Calculated properties

| formula | symmetry | system | functional | remark | top zone-centre optical mode [cm⁻¹] | measured |
|---|---|---|---|---|---|---|
| Pb3CdTe4 | #123 | - | PET-MAD-S 1.6 (machine-learned potential) | without LO-TO splitting | 120 | - |
| SrPt2Al | #166 | - | PBEsol | without LO-TO splitting | 320 | - |
| Ca4AuCu | #97 | -2% (001) biaxial strain | SevenNet-0 (machine-learned potential) | without LO-TO splitting | 169 | - |
| In2O3 | #60 | +1.5% (001) biaxial strain | PBEsol | without LO-TO splitting | 596 | unstrained In2O3 (cubic bixbyite, Ia-3): highest zone-centre phonon 628 cm⁻¹ (powder, 300 K, Raman scattering) |
| CaGeO3 perovskite | #62 | - | r2SCAN | without LO-TO splitting | 794 | - |
| CsCoS2 | #71 | uniaxially strained by -3.6% along [001], zero transverse strain | r2SCAN | without LO-TO splitting | 400 | - |
| Sb4Se3 | #166 | -2% axial strain in the [1-100] direction | rVV10 | without LO-TO splitting | 184 | - |
| Sr4Bi2O | #107 | - | r2SCAN | without LO-TO splitting | 275 | - |
| Li2MgZnAs2 | #115 | - | LDA | without LO-TO splitting | 419 | - |
| Mg2CdHgSe4 | #6 | at the lattice parameters of Mg2CdHgTe4 | HSE06 | without LO-TO splitting | 276 | - |
| Y4AsBiSb2 | Cmmm | - | PBEsol | without LO-TO splitting | 188 | - |
| In3BN3P | #156 | - | PBEsol | doubtful; without LO-TO splitting | 903 | - |